First-principles data

At the DFT-r2SCAN level, La₄Ca₃Si₄S₅ in R3̄m shows a density of 4.22 g/cm³, an energy above competing phases of -20 meV/atom, a cohesive energy of 5.28 eV/atom and a states at Fermi level of 0.22 per eV per atom.

According to DFT-r2SCAN, monoclinic WO₂ in P2₁/c has a shear modulus of 142 GPa and a Young's modulus of 367 GPa.

At the r²SCAN+U level, NiMg₁₁O₁₂ in P4/mmm shows a lead of parallel spins over the best other order of -94 meV per magnetic atom.

At the DFT-r2SCAN level, Ga₄In₈Bi₄O₂₁ in Cm shows an energy of formation of -1.66 eV/atom.

According to a learned potential, at 300 K with vibrations, on a structure that the potential relaxed and DFT didn't, TaSi₂ in P6₂22 has a volume at 300 K with vibrations by a learned potential of 14.50 Å³ per atom. In experiments on TaSi2 (P6222), the volume is 14.47 Å³/atom (diffraction).

At the r²SCAN+DMFT at 600 K with no U on the anions level, Ti₄N₅ in I4/m (double counting: following, bands: r2scan, kelvin: 600, wavelength: 5000) shows a paramagnet's gap in DMFT's optics of 0.0 eV, a reflectance at 5000 nm by DMFT of 92 %, an absorption coefficient at 5000 nm by DMFT of 31.9 per μm, a weight of the conductivity under 0.5 eV by DMFT, as a share of the bands' of 92 %, a solar absorptance of a flat surface by DMFT of 63 % and a daylight transmittance of a metal's 10 nm film by DMFT of 43 %.

At the DFT-r2SCAN level, the (210) surface of CoRhP in F-43m (no spin) shows a work function of 4.87 eV.

According to DFT-PBEsol, Y2InZrN2 in P63/mmc has a density of 6.62 g/cm³, an energy above competing phases of 53 meV/atom and a states at Fermi level of 0.28 per eV per atom.

At the Boltzmann equation in PET-MAD, on a structure that the potential relaxed and DFT didn't level, ordered Ba₀.₅Sr₀.₅Te in P3̄m1 (temperature: 300) shows a mean lattice thermal conductivity at 300 K by the Boltzmann equation in a learned potential of 4.96 W/(m K), a lattice thermal conductivity in its best direction at 300 K by the Boltzmann equation in a learned potential of 4.99 W/(m K), a lattice thermal conductivity in its worst direction at 300 K by the Boltzmann equation in a learned potential of 4.94 W/(m K), a ratio of the best direction's lattice thermal conductivity to the worst's at 300 K by the Boltzmann equation in a learned potential of 1.01, a mean lattice thermal conductivity with one isotope of each element at 300 K by the Boltzmann equation in a learned potential of 5.12 W/(m K) and a mean width of the phonons, as a share of their frequency, at 300 K by the Boltzmann equation in a learned potential of 1.07 %.

According to DFT-r2SCAN, V₃TiO in P4mm has a volume of 12.0 Å³/atom.

At the r²SCAN+rVV10 level, GaInMgTe₂Se₂ in R3m shows a net moment of 0.00 μB/atom.

At the linear response in r²SCAN level, MnGaSi in I4/mmm shows an electron-phonon coupling λ of 0.34.

According to HSEsol, TiSrO₃ in R3̄c has an energy of formation of -3.39 eV/atom. Experimentally, TiSrO3 (perovskite, Pm-3m) has a formation enthalpy of -1653 kJ/mol (galvanic cell measurements).

According to DFT-r2SCAN, the (221) surface of TiNiPt2 in P4/mmm (no spin) has a surface energy of 2.32 J/m2.

At the r²SCAN+rVV10 level, PdO₂ in Pbcn shows a bulk modulus of 151 GPa.

At the r²SCAN+DMFT at 600 K, paramagnetic, with an assumed rate for phonons level, Fe₈K₅S₁₀ in I4/m (double counting: following, bands: r2scan, kelvin: 600) shows a paramagnet's resistivity at 600 K by DMFT of 1282 μΩ cm and a paramagnet's Seebeck coefficient at 600 K by DMFT of -25 μV/K.